DFT results

Within rVV10, triclinic PSiF7 (P-1, no. 2) is found to have a volume per atom of 14.2 Å^3/atom.

tetragonal Hg3S2Se (I-4m2, no. 119) was studied in PET-OMat-S (machine-learned potential), where its volume per atom equals 28.2 Å^3/atom.

hexagonal RuI3 (P63/mcm, no. 193) was studied in vdW-DF-C09, where its volume per atom equals 30.8 Å^3/atom.

Within PET-MAD-S 1.6 (machine-learned potential), TaRu8 (I4/mmm) is found to have a volume per atom of 14.1 Å^3/atom.

Within SevenNet-l3i5 (machine-learned potential), monoclinic Pd4Cu3Sn2 (C2/m, no. 12) is found to have a volume per atom of 15.4 Å^3/atom.

monoclinic Pt2AgNiSi4 (Pm, no. 6) (biaxially strained by -1.5% in the (001) plane) was studied in MACE-MPA-0 (machine-learned potential), where its volume per atom equals 14.6 Å^3/atom.

Within HSE, CoSb2-type IrN2 (uniaxial strain ∥ [010]: +1%) is found to have a volume per atom of 9.1 Å^3/atom.

InGa4AlN6 (P3) was studied in r²SCAN, where its volume per atom equals 11.9 Å^3/atom.

hexagonal BaNiO3 (P63mc, no. 186) (biaxially strained by +1% in the (10-10) plane) was studied in r²SCAN, where its volume per atom equals 13.4 Å^3/atom. Experimentally, unstrained BaNiO3 (P63mc) has a volume of 13.20 Å³/atom (diffraction).

Cd2Mg5S7 (R3m) was studied in GGA-PBEsol, where its volume per atom equals 23.2 Å^3/atom.

cubic Ti3GaC (Pm-3m, no. 221) (biaxially strained by -1.5% in the (001) plane) was studied in HSEsol+SOC, where its volume per atom equals 13.4 Å^3/atom.

Within SevenNet-0 (machine-learned potential), rhombohedral Cu6Ge (R-3m, no. 166) is found to have a volume per atom of 12.4 Å^3/atom.

Within MACE-MPA-0 (machine-learned potential), orthorhombic Zr4Si4Te2SeS (Ama2, no. 40) (remark: doubtful: it relaxed to a cell whose proportions differ from the given one's by over 8%) is found to have a volume per atom of 20.9 Å^3/atom.

hexagonal Ti5Sn3 (P63/mcm, no. 193) was studied in SOGGA, where its volume per atom equals 18.4 Å^3/atom. As measured, it has a volume of 19.13 Å³/atom (diffraction).

Within r²SCAN+rVV10, trigonal Ti3CrSe8 (P-3m1, no. 164) is found to have a volume per atom of 21.7 Å^3/atom.

IrNi3Ge2Si2 (Pm) was studied in GGA-PBEsol, where its volume per atom equals 13.1 Å^3/atom.

Within r²SCAN, tetragonal HfGeN2O (I4mm, no. 107) is found to have a volume per atom of 15.2 Å^3/atom.

Within PBEsol+D3(BJ), tetragonal CO2 (P42/mnm, no. 136) (at 4 GPa) is found to have a volume per atom of 11.2 Å^3/atom. Measurements on CO2 (Pa-3) at ambient pressure find a volume of 14.82 Å³/atom (150 K, diffraction).

monoclinic ZrTiTe4 (P2/m, no. 10) (biaxially strained by +1.2% in the (100) plane) was studied in rev-vdW-DF2, where its volume per atom equals 28.6 Å^3/atom.

trigonal Ge2Ga2S5 (P-3m1, no. 164) (biaxially strained by -1.2% in the (0001) plane) was studied in r²SCAN+rVV10, where its volume per atom equals 18.7 Å^3/atom.

Mg4Ag3Ge (R-3m) was studied in r²SCAN, where its volume per atom equals 18.2 Å^3/atom.

Zr5Ge3 (P63/mcm) (-1% biaxial strain in the (0001) plane) was studied in r²SCAN, where its volume per atom equals 19.5 Å^3/atom.

CrCo (Pnma) (at 5 GPa) was studied in MEAM (force field), where its volume per atom equals 11.0 Å^3/atom.

Within PET-OMat-S (machine-learned potential), L12 LaSn3 (Pm-3m) is found to have a volume per atom of 27.9 Å^3/atom. In experiments on it, the volume is 27.17 Å³/atom (diffraction).